First-principles data

* hexagonal RuIr [P-6m2]: PBE density of states within about 0.2 eV of the Fermi level 0.912 states/eV per atom, mean Fermi velocity 5.438 10⁵ m/s
* orthorhombic HfGeO₄ [Cmmm], -0.8% biaxial strain in the (010) plane: HSE06@PBE calculated smallest direct gap 3.562 eV
* hexagonal WMoS₂Te₂ [P-6m2]: PET-OMat-S+D3(BJ) (machine-learned potential) lowest optical phonon at the zone centre (negative if imaginary) 30.63 cm⁻¹
* rhombohedral InF₃ [R-3c]: PBEsol volume 14.9 Å³/atom; vs experimental value: volume = 15.19 Å³/atom (diffraction)
* trigonal Co₂Pd₂SiGe [P3m1]: PET-OMat-S (machine-learned potential) (remark: doubtful: it relaxed to a cell whose proportions differ from the given one's by over 8%) volume 13.6 Å³/atom
* tetragonal ScSi₂NbO₈ [I-4m2]: MACE-MPA-0 (machine-learned potential) bulk modulus 199 GPa
* MoSSe, sheet, +1.5% uniaxial strain in its plane, at right angles to a shortest lattice vector, other dimensions held: PBEsol energy relative to the unstrained cell 2.383 meV/atom, uniaxial stress, positive in tension 1.850 N/m
* monoclinic HfSiN₂O [Cm]: MACE-MPA-0 (machine-learned potential) (remark: without LO-TO splitting) top optical phonon 876 cm-1
* α-LiAlO₂ [R-3m], +2% biaxial strain in the (0001) plane: PBE energy relative to the unstrained cell 8.885 meV/atom, mean in-plane stress, positive in tension 8.740 GPa
* orthorhombic TiVO₄ [Cmmm]: PET-OMat-S (machine-learned potential) volume 10.5 Å³/atom
* Sn4SSe3 [Pmm2], on the lattice of Pb4SSe3: r2SCAN+rVV10 mean distance to the nearest neighbour 2.854 Å, mean distance from the Sn site to its 6 nearest neighbours 3.062 Å
* Ba4PbTi5O15 [P4/mmm], -0.5% uniaxial strain along [110]: MACE-MPA-0 (machine-learned potential) volume 13.0 Å³/atom
* Hf3Ge2 [P4/mbm]: r2SCAN lattice constant a 7.115 Å, lattice constant c 3.702 Å, density 12.06 g/cm³, mean distance to the nearest neighbour 2.701 Å, shortest distance from Ge to its first shell of neighbours 2.630 Å, longest distance from Ge to its first shell of neighbours 2.843 Å; vs experimental value: a = 7.06, c = 3.72 Å (U3Si2 type)
* InGaN2 [P3m1], at 9 GPa: WC volume 12.7 Å³/atom
* tetragonal Co₃Pt₂Cu₃ [P-4m2], +0.75% uniaxial strain along [001]: EAM (force field) volume 11.8 Å³/atom
* rhombohedral TiVO₃ [R-3], +2% biaxial strain in the (0001) plane, other dimensions held: PBE (remark: not the ground state) mean distance to the nearest neighbour 2.010 Å, shortest distance from Ti to its first shell of neighbours 1.996 Å, longest distance from Ti to its first shell of neighbours 2.117 Å
* Hg2ZnTe3 [Imm2], +1% uniaxial strain along [010]: CHGNet 0.3.0 (machine-learned potential) (remark: doubtful: it relaxed to a cell whose proportions differ from the given one's by over 8%) volume 34.2 Å³/atom
* K4ZrCO6 [Imm2]: r2SCAN volume 17.7 Å³/atom
* α-Sn₂P₂O₇: HSE06@PBE calculated band gap 4.22 eV
* triclinic Ba₃SrMo₄O₁₆ [P1], -0.75% biaxial strain in the (010) plane: PBEsol volume 15.7 Å³/atom
* orthorhombic Pb₂TiHfO₆ [Pmm2]: MACE-MPA-0 (machine-learned potential) energy of formation -2.59 eV/atom
* tetragonal WMoO₆ [P4mm], at 3 GPa: PBE (remark: doubtful) lowest optical phonon at the zone centre (negative if imaginary) -295.8 cm⁻¹
* 1T-TiTe₂: r2SCAN+rVV10 volume 27.4 Å³/atom; vs experimental value: volume = 26.76 Å³/atom (diffraction)
* orthorhombic CaZn₂Cu₃ [Cmmm]: PW91 (remark: doubtful: the k-mesh, or the interpolation on it, may be too coarse) density of states within about 0.2 eV of the Fermi level 0.453 states/eV per atom
* tetragonal Cr₂ZrCN₂ [I4mm], -1.2% biaxial strain in the (001) plane: r2SCAN net moment 0.87 μB/atom
* Co2Ni2CuPd [P3m1], +1% uniaxial strain along [0001]: PBE lattice constant a 2.572 Å, lattice constant c 25.22 Å, density 9.317 g/cm³, mean distance to the nearest neighbour 2.497 Å, shortest distance from Cu to its first shell of neighbours 2.568 Å, longest distance from Cu to its first shell of neighbours 2.580 Å
* cubic AuAgPb₂ [Fm-3m]: MACE-MPA-0 (machine-learned potential) shear modulus (Hill average) 4.58 GPa, Young's modulus (Hill average) 13.33 GPa, elastic constant C11 53.11 GPa, elastic constant C12 49.22 GPa, elastic constant C44 8.02 GPa, Poisson's ratio (Hill average) 0.456
* tetragonal GeBi₂Te₄ [I-4m2]: PET-OMat-S (machine-learned potential) (remark: without LO-TO splitting) top optical phonon 105 cm-1; vs experimental value: GeBi2Te4 (R-3m): highest zone-centre phonon = 152 cm⁻¹ (single crystal, 300 K, Raman scattering)
* MnTlF5 [Pnma]: r2SCAN largest spin moment on one atom 4.530 μB
* orthorhombic Pb₂Zn₃S₄Se [Imm2]: PBE volume 26.7 Å³/atom
* trigonal AuBiTe₂ [P3m1]: PBE calculated band gap 0.00 eV
* cubic Na₂AgSbBr₆ [Fm-3m]: r2SCAN energy of formation -1.04 eV/atom